orthorhombic Ag$_{2}$GeTeS$_{2}$ (Cmc2$_{1}$) by hybrid DFT (HSE06) => calculated least direct gap 1.43 eV
chalcopyrite AgInS2 (I-42d) by HSE06+D3 => calculated least direct gap 1.56 eV, density 5.02 g/cm³, energy above competing phases -17 meV/atom [experiment: band gap 1.9 eV (chalcopyrite, direct, at unspecified low temperature, electroreflectance), density 5 g/cm³ (chalcopyrite, low-temperature form)]
monoclinic Ba$_{2}$Cu$_{2}$ZrS$_{5}$ (C2/m) by hybrid DFT (HSE06) => calculated least direct gap 1.18 eV
monoclinic TbPO$_{4}$ (terbium phosphate) (P2$_{1}$/c) by hybrid DFT (HSE06) (remark: 4f levels left out) => calculated least direct gap 7.80 eV, calculated band gap with spin-orbit coupling 7.73 eV
orthorhombic Cu$_{2}$BeSnTe$_{4}$ (Pmn2$_{1}$) by hybrid DFT (HSE06) => calculated least direct gap 0.61 eV, calculated band gap with spin-orbit coupling 0.24 eV
InGeTe3 (R-3) by hybrid DFT (HSE06) => calculated least direct gap 1.28 eV
monoclinic Cs$_{3}$Ag$_{2}$F$_{6}$ (C2/c) by hybrid DFT (HSE06) => calculated least direct gap 2.32 eV, calculated band gap with spin-orbit coupling 2.28 eV
tetragonal zirconium oxysulfide by HSE06+D3 => calculated least direct gap 1.47 eV, calculated band gap with spin-orbit coupling 1.41 eV, density 5.86 g/cm³, energy above competing phases -100 meV/atom [experiment: ZrOS (cubic, P213): density 4.87 g/cm³]
trigonal Mg$_{2}$In$_{2}$S$_{5}$ (P$\bar{3}$m1) by hybrid DFT (HSE06) => calculated least direct gap 2.20 eV, calculated band gap with spin-orbit coupling 2.17 eV, density 3.44 g/cm³, energy above competing phases 22 meV/atom
NaCl-type barium sulfide by hybrid DFT (HSE06) => calculated least direct gap 3.28 eV, calculated band gap with spin-orbit coupling 3.09 eV [experiment: smallest direct gap 3.94 eV (NaCl structure, 2 K, at X), band gap 4.0 eV]
orthorhombic BaZnF$_{4}$ (barium zinc fluoride) (Cmc2$_{1}$) by hybrid DFT (HSE06) => calculated least direct gap 7.16 eV
orthorhombic LaCd$_{3}$As$_{3}$ (Cmcm) by hybrid DFT (HSE06) => calculated least direct gap 0.98 eV
cubic boron arsenide (F$\bar{4}$3m), no spin by HSEsol => calculated least direct gap 4.11 eV, density 5.32 g/cm³ [experiment: BAs (F-43m): density 5.22 g/cm³; BAs (zinc blende, F-43m): smallest direct gap 4.12 eV (300 K, spectroscopic ellipsometry)]
KCaBr3 (Pnma) by hybrid DFT (HSE06) => calculated least direct gap 5.98 eV
trigonal BaCu$_{2}$SnS$_{4}$ (CBTS) (P3$_{1}$21) by hybrid DFT (HSE06) => calculated least direct gap 1.65 eV [experiment: band gap 1.88 eV (UV-vis diffuse reflectance)]
triclinic BaSeF$_{6}$ (P1) by hybrid DFT (HSE06) => calculated least direct gap 6.39 eV, calculated band gap with spin-orbit coupling 6.24 eV
orthorhombic TiGeTe$_{4}$ (Cmc2$_{1}$) by r²SCAN+D4 => calculated least direct gap 0.48 eV
monoclinic Mn(BF$_{4}$)F (C2/c) by r²SCAN+U => calculated least direct gap 5.09 eV
monoclinic WO$_{3}$ (tungsten trioxide) (P2$_{1}$/c) by hybrid DFT (HSE06) => calculated least direct gap 3.06 eV, calculated band gap with spin-orbit coupling 3.05 eV [experiment: WO3 (monoclinic): band gap 2.6 eV (approximate value); WO3 (monoclinic, P21/c): band gap 2.8 eV]
monoclinic SbAs$_{3}$Se$_{6}$ (P2$_{1}$/m) by hybrid DFT (HSE06) => calculated least direct gap 1.08 eV
orthorhombic C (carbon) (Immm) by hybrid DFT (HSE06) => calculated least direct gap 1.55 eV [experiment: C (diamond, Fd-3m): smallest direct gap 7.12 eV (onset of direct absorption, natural diamond, optical absorption)]
tetragonal PbAu$_{2}$F$_{8}$ (I$\bar{4}$) by hybrid DFT (HSE06) => calculated least direct gap 4.01 eV
orthorhombic K$_{2}$Se$_{5}$ (potassium pentaselenide) (P2$_{1}$2$_{1}$2$_{1}$) by hybrid DFT (HSE06) => calculated least direct gap 1.64 eV, calculated band gap with spin-orbit coupling 1.55 eV
monoclinic TbGaSn$_{2}$O$_{7}$ (P2$_{1}$/c) by hybrid DFT (HSE06) (remark: 4f levels left out) => calculated least direct gap 3.76 eV
triclinic AgC$_{2}$S$_{2}$O$_{6}$F$_{6}$ (silver(II) triflate) (P$\bar{1}$) by hybrid DFT (HSE06) => calculated least direct gap 2.22 eV
monoclinic WO(SO$_{4}$)$_{2}$ (P2$_{1}$/c) by hybrid DFT (HSE06) => calculated least direct gap 5.49 eV
monoclinic ordered CdGeAs$_{0.5}$P$_{1.5}$ (C2) by hybrid DFT (HSE06) => calculated least direct gap 1.35 eV, calculated band gap with spin-orbit coupling 1.33 eV, density 4.82 g/cm³, energy above competing phases 4 meV/atom
Al2SeO6 (P42/mnm) by DFT (r2SCAN) => calculated least direct gap 2.17 eV, calculated band gap with spin-orbit coupling 2.17 eV
tetragonal CuGa$_{2}$AsTe$_{2}$ (I$\bar{4}$m2) by hybrid DFT (HSE06) => calculated least direct gap 0.86 eV, calculated band gap with spin-orbit coupling 0.67 eV, density 5.68 g/cm³, energy above competing phases 18 meV/atom
tetragonal Ba$_{3}$Er$_{2}$O$_{5}$Br$_{2}$ (I4/mmm) by hybrid DFT (HSE06) (remark: 4f levels left out) => calculated least direct gap 5.25 eV
tetragonal ordered Mg$_{0.5}$Zn$_{0.5}$Se (I$\bar{4}$2d) by hybrid DFT (HSE06) => calculated least direct gap 2.97 eV, calculated band gap with spin-orbit coupling 2.84 eV, density 4.16 g/cm³, energy above competing phases 12 meV/atom
monoclinic CsZn4B3O9 (P2/c, no. 13) by hybrid DFT (HSE06) => calculated least direct gap 4.87 eV